DFT results

According to r²SCAN, In2O6SnZn (R3, rhombohedral) has an atomic volume of 12.1 Å3/atom.

At the r²SCAN level, Ga3Lu5 (P6_3/mcm, hexagonal) shows an atomic volume of 23.8 Å3/atom.

At the r²SCAN level, O4Sc2Zn (Pnma, orthorhombic) shows an atomic volume of 11.9 Å3/atom.

At the r²SCAN level, Zr2Zn2Al (I4/mmm) shows an atomic volume of 17.7 Å3/atom.

According to r²SCAN, In3Lu3Pd2 (P-62m, hexagonal) has an atomic volume of 22.1 Å3/atom.

At the r²SCAN level, tetragonal InSe2Tl shows an atomic volume of 28.9 Å3/atom. Experiment gives it a volume of 27.77 Å³/atom (diffraction).

According to r²SCAN, Au3Pa (Fm-3m, cubic) has an atomic volume of 20.5 Å3/atom.

At the r²SCAN level, Al2Ta (Pnma, orthorhombic) shows an atomic volume of 16.0 Å3/atom.

According to r²SCAN, FeNi3Se4 (P-3m1, trigonal) has an atomic volume of 16.5 Å3/atom.

At the r2SCAN+rVV10 level, Pb5SeTe4 (I4/mmm, tetragonal) shows an atomic volume of 33.2 Å3/atom.

According to r2SCAN+rVV10, BiSc4Te3 (I4/mmm, tetragonal) has an atomic volume of 25.6 Å3/atom.

According to r2SCAN+rVV10, GeIn2Se (I-42d, tetragonal) has an atomic volume of 29.2 Å3/atom.

According to r2SCAN+rVV10, BV (Pnma, orthorhombic) has an atomic volume of 9.0 Å3/atom. In the lab, BV (Cmcm) shows a volume of 9.16 Å³/atom (295 K, diffraction).

According to r2SCAN+rVV10, PdSe2O5 (C2/c) has an atomic volume of 14.3 Å3/atom. As measured, PdSe2O5 (C2/c) has a volume of 14.49 Å³/atom (193 K, diffraction).

At the r²SCAN level, GdVO4 (I41/amd) shows an atomic volume of 13.8 Å3/atom. Measurements on it find a volume of 13.63 Å³/atom (diffraction).

According to r²SCAN, La3Sb5O12 (I-43m) has an atomic volume of 17.5 Å3/atom.

At the r²SCAN level, HgNi2Se3 (P-3m1) shows an atomic volume of 19.1 Å3/atom.

According to r²SCAN, Ba3Nb2O9Zn (P-3m1, trigonal) has an atomic volume of 13.8 Å3/atom.

According to r²SCAN, CoLa4Sn (C2/m, monoclinic) has an atomic volume of 30.0 Å3/atom.

At the r²SCAN level, rock-salt TiN (Fm-3m) shows an atomic volume of 9.5 Å3/atom. Experiment gives TiN (Fm-3m) a volume of 9.51 Å³/atom (diffraction).

At the r²SCAN level, La10O3Si8 (P6/mmm, hexagonal) shows an atomic volume of 23.3 Å3/atom. In the lab, La10O3Si8 (P6/mmm) shows a volume of 23.25 Å³/atom (298 K, diffraction).

At the r2SCAN+rVV10 level, AsBrCd2 (I-42d, tetragonal) shows an atomic volume of 30.6 Å3/atom.

At the r²SCAN level, monoclinic CoGe shows an atomic volume of 13.0 Å3/atom.

According to r²SCAN, CdS5Zn4 (I-4, tetragonal) has an atomic volume of 20.6 Å3/atom.